First-principles data

Crystal; Space group; System; Method; Remark; Result; expt.
AlAsInSb; #25; (100)-plane biaxial strain: -1.5%; GGA-PBE; -; "E_strain 4.648 meV atom⁻¹; average in-plane stress (tensile positive) -1.556 GPa"; -
Hf2NaO6Sc; #25; -; GGA-PBEsol; doubtful; direction-averaged hole mass mh (harmonic mean) 1.814 m_e; -
FeO3Sb; #161; -; WC; not the ground state; largest atomic spin magnetic moment 3.559 μ_B; -
GeSi; #8; -; GFN1-xTB (tight binding); -; mean atomic volume 23 A^3/atom; -
O6Si2Ti; #5; ε_biax = +1.5% in the (001) plane, all other strains zero; GGA-PBE; -; calculated energy band gap 4.1 eV; -
Ge2NiO7Rb3; #15; -; r²SCAN; -; total magnetic moment per atom 0.2 Bohr magnetons per atom; -
CsBaBr3; Pnma; -; PET-OMat-S (machine-learned potential); -; lowest optical phonon frequency at Γ (imaginary shown as negative) 11.81 cm⁻¹; -
Bi2O2Se; #139; ε_[001] = -1.6%, uniaxial; PET-OMat-S+D3(BJ) (machine-learned potential); -; lowest optical phonon frequency at Γ (imaginary shown as negative) 58.55 cm⁻¹; -
BaTiO3; Amm2; +1% uniaxial strain along [010]; AM05; -; mean atomic volume 13 A^3/atom; unstrained BaTiO3 (Amm2): volume 12.87 Å³/atom (diffraction)
ReC2; P63/mmc; -; SCAN; doubtful: it includes the strain energy of another functional's geometry; formation enthalpy 1.5 eV/atom; -
Ge2SSe; -; nanosheet, strained +2% along both in-plane axes; LDA; without LO-TO splitting; top zone-centre optical mode 318 cm⁻¹; -
HfO4Zr; #4; -; r²SCAN; doubtful; direction-averaged hole mass mh (harmonic mean) 2.553 m_e; -
Al2O3; #160; -; LDA; -; calculated energy band gap 4.0 eV; Al2O3 (phase not stated): band gap 9.0 eV (bulk)
BGaSb2; #115; -; GGA-PBEsol; -; mean atomic volume 23 A^3/atom; -
BiLiO3; #148; using the LiNbO3 cell parameters; GGA-PBEsol; without LO-TO splitting; top zone-centre optical mode 605 cm⁻¹; -
trigonal Te; #152; ε_[11-20] = -0.75%, uniaxial; MACE-MPA-0+D3(BJ) (machine-learned potential); doubtful: it relaxed to a cell whose proportions differ from the given one's by over 8%; "E_strain 0.108 meV atom⁻¹; uniaxial stress σ (positive in tension) -0.140 GPa"; -